Calculated properties

compound & symmetry & case & observed & functional & volume [Å³ per atom] \\
\hline
ZrSe₂ (zirconium diselenide) & R3̄m, rhombohedral & +1.5% biaxial strain in the (0001) plane & - & r2SCAN+D3(BJ) & 26.8 \\
Zr3Se2 & I4/mmm & - & - & r2SCAN+D3(BJ) & 21.5 \\
InGaAl₂P₄ & I4̄, tetragonal & - & - & GFN1-xTB (tight binding) & 22.7 \\
BaBi2S4 & Cmcm & - & - & PBEsol & 26.7 \\
Ga₂AlPAs₂ & Cm, monoclinic & - & - & PBEsol & 21.9 \\
Te (tellurium) & Fmmm, orthorhombic & - & Te (P3121): volume = 34.00 Å³/atom (diffraction) & rev-vdW-DF2 & 31.2 \\
Ti6Nb4CoPd & I4/mmm & +0.5% biaxial strain in the (110) plane & - & r2SCAN & 16.4 \\
ordered Ba₀.₂₅Sr₀.₇₅O & Pm3̄m, cubic & at 2 GPa & - & MS-B86bl & 18.4 \\